| Formula | Space group | Case | measured | Method | Remark | Result |
|---|---|---|---|---|---|---|
| CdZnW2O8 | P2 | +3% biaxial strain in the (100) plane | - | HSE06 hybrid DFT | - | calculated band gap 4.26 eV |
| LaAgNCl | R3m | (0001) biaxial strain, ε = +3% | - | WC | - | calculated band gap 1.53 eV |
| Nb2ZrHfN4 | P2/m | at the lattice parameters of HfTiNb2N4 | - | DFT (PBEsol) | - | avg. NN distance rNN 2.176 Å; average of the 6 shortest interatomic distances from the Zr site 2.201 Å |
| CuK2As | Cmcm | (001) biaxial strain, ε = -0.75% | - | PET-OMAD-S (machine-learned potential) | without LO-TO splitting | highest phonon wavenumber at q = 0 (without LO–TO splitting) 278 cm⁻¹ |
| hcp Mg | P63/mmc | - | - | r2SCAN meta-GGA | - | lowest q = 0 optical phonon frequency ν_opt (minus sign if imaginary) 137.1 cm⁻¹ |
| Hg2CdSeTe2 | I-4m2 | - | - | SevenNet-l3i5 (machine-learned potential) | - | elastic stiffness coefficient c44 17.76 GPa |
| MgAgCsSe2 | P-4m2 | - | - | GW (G₀W₀@PBE) | - | calculated band gap 1.01 eV |
| AgZr2 | I4/mmm | 1.5 GPa | - | DFT (PBEsol) | - | density of states N(E) averaged over approximately EF ± 0.2 eV 0.647 states/eV per atom; mean magnitude of the group velocity on the Fermi surface 4.249 10⁵ m/s |
| ZrHf3Se8 | - | two-dimensional structure, uniaxial strain of +6% parallel to the shortest primitive vector | - | r2SCAN meta-GGA | - | hole effective mass mh* harmonically averaged over directions 0.200 m₀ |
| Ga6ScLuN8 | C2/m | - | - | DFT (PBE) | - | calculated band gap 0.00 eV |
| CoLaScO4 | I4mm | - | - | DFT (PBEsol) | - | net magnetic moment μ 0.14 μ_B/atom |
| NbSF2 | P4/mmm | - | - | MS2 | - | density of states N(E) averaged over approximately EF ± 0.2 eV 0.472 states/eV per atom; mean magnitude of the group velocity on the Fermi surface 4.892 10⁵ m/s |
| In4PSb3 | Cm | - | - | PET-OMAD-S (machine-learned potential) | - | heat of formation -0.07 eV per atom |
| SnGeSi2O8 | P1 | - | - | DFT (PBE) | - | a-axis length 5.146 Å; cell parameter along the b axis 5.157 Å; length of lattice vector c 7.415 Å; density ρ 3.168 g/cm^3; avg. NN distance rNN 1.691 Å; shortest center-to-vertex distance in the Sn coordination polyhedron 1.955 Å |
| Bi2Se3 (bismuth(III) selenide) | Pnma | - | Bi2Se3 (R-3m): electron mass 0.16 m_e (density-of-states, from transport, extrapolated to band edge) | PBE+D3(BJ) | - | electron band mass 0.26 m₀ |
| MoSSe | P-6m2 | - | - | DFT (PBEsol) | - | calculated lowest direct band-gap energy E_dir 0.858 eV |
| TiO2-II | Pbcn | +1.6% uniaxial strain along [001], other dimensions held | unstrained TiO2 (anatase, I41/amd): smallest direct gap 3.5 eV | GFN1-xTB (tight binding) | - | calculated lowest direct band-gap energy E_dir 2.007 eV |
| SrTeO3 (strontium tellurite) | P21/m | at the lattice parameters of BaTeO3 | - | DFT (PBEsol) | - | avg. NN distance rNN 2.040 Å; average of the 7 shortest interatomic distances from the Sr site 2.761 Å |
| VWHfC3 | P-3m1 | 15 GPa | - | DFT (PBEsol) | - | density of states N(E) averaged over approximately EF ± 0.4 eV 0.408 states/eV per atom |
| IrPtSi | F-43m | - | - | MACE-MPA-0 (machine-learned potential) | - | K0 233 GPa |
| Cd5ZnS5Se | P2 | - | - | HSE06 hybrid DFT | - | calculated lowest direct band-gap energy E_dir 2.176 eV |
| bromellite (beryllia) | - | (0001) biaxial strain, ε = +3.6% | unstrained BeO (P63mc): volume 6.90 Å³/atom (diffraction) | SevenNet-l3i5+D3(BJ) (machine-learned potential) | - | volume 7.2 Å3/atom |
| VTaC2 | P-6m2 | - | - | r2SCAN meta-GGA | - | density ρ 10.55 g/cm^3; avg. NN distance rNN 2.134 Å; a-axis length 3.024 Å; length of lattice vector c 5.086 Å; average of the 6 shortest interatomic distances from the Ta site 2.215 Å |
| CoAgSn2 | P-3m1 | - | - | DFT (PBE) | - | density of states N(E) averaged over approximately EF ± 0.2 eV 0.637 states/eV per atom; mean magnitude of the group velocity on the Fermi surface 5.432 10⁵ m/s; GH 31.63 GPa; E_VRH 83.64 GPa; elastic stiffness coefficient c11 113.9 GPa; elastic stiffness coefficient c12 60.95 GPa |